First-principles data

When YNiAuZn in R3m is calculated with DFT (r2SCAN), the lowest zone-center optical phonon frequency (negative if imaginary) is 91.27 cm⁻¹.
When RuNi2Cu in #187 (biaxial ε_∥ = +0.5%, (11-20) plane) is calculated with hybrid DFT (HSE06), the N(E) within ~0.2 eV of E_F is 0.627 states/eV per atom, the Fermi-surface average of v_F is 5.262 10⁵ m/s, the E_strained − E_unstrained is 0.640 meV atom⁻¹ and the mean in-plane normal stress in the tension-positive convention is 1.729 GPa.
We ran hybrid DFT (HSE06) on Y3Cu2Al in #123 and found that its calculated energy gap is 0.00 eV.
We ran hybrid DFT (HSE06) on hexagonal MgB2 (uniaxial strain ∥ [11-20]: -1.5%) (remark: doubtful: the cell isn't fully relaxed) and found that its atomic volume is 9.4 Å^3/atom. In experiments on unstrained MgB2 (P6/mmm), the volume is 9.68 Å³/atom (diffraction).
We ran hybrid DFT (HSE06) on Sc2S2Te in #71 (biaxial ε_∥ = +1.5%, (100) plane) and found that its calculated min. direct gap is 2.180 eV.
We ran DFT (PBEsol) on NiAs-type TiS (biaxially strained by -2.4% in the (10-10) plane, cell otherwise fixed) and found that its Fermi-surface average of v_F is 2.918 10⁵ m/s, its E_strained − E_unstrained is 20.83 meV atom⁻¹ and its mean in-plane normal stress in the tension-positive convention is -10.40 GPa.
We ran MACE-MPA-0 (machine-learned potential) on Sc2Co4BCSi2 in #38 and found that its atomic volume is 11.6 Å^3/atom.
We ran DFT (PBEsol) on La4Lu2O9 in #156 (remark: doubtful) and found that its harmonic mean of the directional hole effective masses is 5.346 m_0.
When Sc4SSe3Te2 in R3m is calculated with DFT (r2SCAN), the harmonic mean of the directional hole effective masses is 0.474 m_0.
When BaSr2MgSi2O8 in #164 (fixed BaCa2MgSi2O8 cell) is calculated with hybrid DFT (HSE06), the calculated min. direct gap is 7.167 eV.
When BaGeAs2O8 in #12 (biaxial ε_∥ = -1%, (001) plane) is calculated with DD-r2SCANH, the calculated min. direct gap is 7.213 eV.
We ran PBEsol+D3(BJ) on Ba2BeN2 in I4/mmm (+1.5% uniaxial strain along [100]) and found that its lowest zone-center optical phonon frequency (negative if imaginary) is 55.69 cm⁻¹.
We ran DFT (PBEsol) on RbCdSbBr6 in #149 and found that its frequency of the highest optical mode at Γ in the computed cell is 177.4 cm⁻¹.
We ran r2SCAN+D3(BJ) on Sn2TiS2Se4 in P-3m1 and found that its conduction-band effective mass is 0.54 m_0.
When LuY2N3 in #44 is calculated with MVS (remark: doubtful), the conduction-band effective mass is 1.23 m_0.
When ZrCuNi3Ga in #160 is calculated with DFT (PBEsol), the formation enthalpy is -0.39 eV per atom.